First-principles data

GGA-PBEsol predicts that chalcopyrite copper indium selenide (I-42d) has a cell volume per atom of 24 Å3/atom. Experimentally, it has a volume of 24.29 Å³/atom (diffraction).
r²SCAN gives orthorhombic MoW2N6 (C222) (under 1.5 GPa pressure) a computed band-gap energy of 0.9 eV.
r2SCAN+rVV10 gives rhombohedral Bi2As2STe5 (R3m) a directionally averaged hole effective mass (harmonic mean) of 0.315 mₑ.
rev-vdW-DF2 predicts that La2TaNbSe8 (C2) (on the lattice of Lu2TaNbSe8) has a computed band-gap energy of 0.0 eV.